Simulation summary

Hf2Zr2Si4Se3S (space group Cm), Ga_Si, sublattice concentration 1/16 by LDA (remark: doubtful: it includes the strain energy of another functional's geometry) -> ΔE_sub 0.79 eV
ordered Ge0.5Si0.5O2 (space group Cmmm), (100) surface plane, film 12.3 angstroms in thickness by HSE03 -> computed E_gap 3.99 eV
AuCu (space group Pmmn) by PBE -> computed E_gap 0.00 eV
NbWS4 (space group Pmma), ultrathin sheet, 2L by LDA -> density of states within about 0.2 eV of the Fermi energy 0.468 states/eV per atom
ordered PbSe0.25S0.75 (space group Pm-3m) by PBE -> G_VRH 28.66 GPa, E_VRH 72.33 GPa, mixing energy relative to PbS and PbSe in the Fm-3m structure 10.03 meV/atom, VRH Poisson's ratio 0.262, aggregate compressional wave velocity V_P 3.451 km/s, transverse sound velocity v_t of the polycrystalline aggregate 1.960 km/s
CdZnSe2 (space group Pmc21), (010) surface, 14.4 Å film by HSE06@PBE -> computed lowest direct band-gap energy E_dir 2.086 eV [experimental value: bulk CdZnSe2 (alloy, F-43m): band gap 2.1 eV (experimental value quoted from Adachi's 2009 compilation)]
YAlGe (space group Cmcm) by PET-OMAD-S (machine-learned potential) -> volume per atom 19.8 A^3/atom [experimental value: volume 20.31 Å³/atom (diffraction)]
YGa3Sc6N10 (space group Pm) by PBEsol -> computed E_gap 0.77 eV